Calculated properties

AgAsSe2 in No. 9 | r2SCAN | mean atomic volume 24 Å3/atom; vs measured: AgAsSe2 (R-3m): volume 22.54 Å³/atom (diffraction)
CsMg4P3 in No. 38 | HSEsol | E_f -0.7 eV atom⁻¹
GePtTi6 in No. 200 | r2SCAN (remark: the magnetic order is undecided) | magnetic moment 0.1 μB per atom
Zr2Rh in Fd-3m | r2SCAN | volumetric mass density 7.85 g cm⁻³ | decomposition energy ΔEd (compound minus competing phases) 21 meV per atom | atomization energy per atom 6.18 eV atom⁻¹ | total DOS at the Fermi energy 1.04 per eV per atom
As2LiLuZn in No. 156 | r2SCAN | E_f -1.0 eV atom⁻¹
ordered AtI0.5Cl0.5 in No. 6 | r²SCAN+rVV10 | computed minimum direct band gap 1.05 eV
IrSr in No. 62, spin polarisation off | r2SCAN | computed E_gap 0.0 eV
full-Heusler BiLi2Tl | r2SCAN | mean atomic volume 23 Å3/atom
BiO5PbV in No. 2 | r2SCAN | volumetric mass density 7.03 g cm⁻³ | decomposition energy ΔEd (compound minus competing phases) -10 meV per atom | atomization energy per atom 4.94 eV atom⁻¹
AsCsHfMnS2 in No. 63 | r²SCAN+rVV10 | largest atomic magnetic moment 3.68 Bohr magnetons | saturation magnetization 0.00 T | lowest energy among non-FM spin configurations, referenced to FM -184.4 meV per magnetic atom
CsCoO2 in I4122 | r²SCAN+U fit to orders, Monte Carlo | T_N from exchange constants fitted to spin-configuration energies 772 K; vs measured: CsCoO2 (Cmce): Néel temperature 423.7 K (by muon-spin relaxation)
Ag3BrTe in No. 146 | HSE06 | computed E_gap 1.7 eV
HfTi2Cr3Ge3 in Pnma | r2SCAN | computed E_gap 0.0 eV
B6Li4Ni9 in No. 21 | PBE | volumetric mass density 5.77 g cm⁻³ | atomization energy per atom 4.86 eV atom⁻¹ | total DOS at the Fermi energy 0.27 per eV per atom
Ni2Te2Y5 in No. 63 | PBE | magnetic moment 0.0 μB per atom
Cs4Pb9 in No. 155 | r2SCAN | magnetic moment 0.0 μB per atom
As3Gd4NaS2 in No. 166 | r²SCAN+rVV10 | volumetric mass density 6.35 g cm⁻³ | decomposition energy ΔEd (compound minus competing phases) 74 meV per atom | atomization energy per atom 5.19 eV atom⁻¹ | total DOS at the Fermi energy 0.05 per eV per atom
YbLuO3 in R3c | HSE06 | computed E_gap 5.0 eV
half-Heusler RhSbU | PBE | volumetric mass density 10.89 g cm⁻³ | decomposition energy ΔEd (compound minus competing phases) 10 meV per atom | atomization energy per atom 5.40 eV atom⁻¹ | total DOS at the Fermi energy 2.94 per eV per atom
Ac3AgS7Sn in No. 173 | HSE06 | E_f -1.6 eV atom⁻¹
CdCrF5Ga in No. 47 | r²SCAN+U | E_f -2.2 eV atom⁻¹
fluorite-type H2Nb in No. 225 | the RPA on formation and cohesion (on PBE's orbitals) | E_f (RPA) -0.21 eV atom⁻¹ | cohesive energy in the random-phase approximation 4.04 eV atom⁻¹; vs measured: cohesive energy 4.13 eV per atom
F4LiNi in No. 5 | r²SCAN+U | volumetric mass density 3.77 g cm⁻³ | decomposition energy ΔEd (compound minus competing phases) 28 meV per atom
As2BrHg2P in No. 15 | r²SCAN+rVV10 | volumetric mass density 7.52 g cm⁻³ | decomposition energy ΔEd (compound minus competing phases) -6 meV per atom | atomization energy per atom 2.32 eV atom⁻¹
Nd2SbO2 in I4/mmm | r2SCAN | volumetric mass density 6.72 g cm⁻³ | decomposition energy ΔEd (compound minus competing phases) -54 meV per atom | total DOS at the Fermi energy 0.14 per eV per atom
InPPd5 in No. 123 | r2SCAN | volumetric mass density 10.37 g cm⁻³ | decomposition energy ΔEd (compound minus competing phases) -69 meV per atom | atomization energy per atom 4.36 eV atom⁻¹ | total DOS at the Fermi energy 0.15 per eV per atom
Br6PbTi in No. 148 | r²SCAN+rVV10 | computed minimum direct band gap 1.49 eV
HfO6Zr2 in No. 137 | DD-r²SCANH with spin-orbit coupling | lowest direct band-to-band transition energy minus band gap in DD-r2SCANH 0.00 eV
BrGeN in No. 29 | r²SCAN+rVV10 | mean atomic volume 21 Å3/atom
VF3 in I4132 | r²SCAN+U | largest atomic magnetic moment 1.56 Bohr magnetons | saturation magnetization 0.30 T | lowest energy among non-FM spin configurations, referenced to FM 1 meV per magnetic atom
GaTe2Y in No. 166 | r²SCAN+D4 | computed E_gap 0.0 eV
Ca9Ge in No. 63 | PBE | computed E_gap 0.0 eV